First-principles data

L12 Pt3Sn in Pm-3m, -1% biaxial strain in the (001) plane by GGA-PBEsol -> atomic volume 16.0 A^3/atom [experiment: unstrained Pt3Sn (Pm-3m): volume = 16.00 Å³/atom (diffraction)]
cubic boron monophosphide, biaxial ε_∥ = +0.75%, (110) plane by GFN1-xTB (tight binding) -> atomic volume 12.1 A^3/atom [experiment: unstrained BP (F-43m): volume = 11.77 Å³/atom (diffraction)]
Li2PtGa in F-43m by PET-OMAD-S (machine-learned potential) -> atomic volume 13.4 A^3/atom [experiment: volume = 13.97 Å³/atom (diffraction)]
2H-carborundum, biaxial ε_∥ = -1%, (10-10) plane by Tersoff (force field) -> atomic volume 9.9 A^3/atom [experiment: unstrained SiC (P63mc): volume = 10.34 Å³/atom (diffraction)]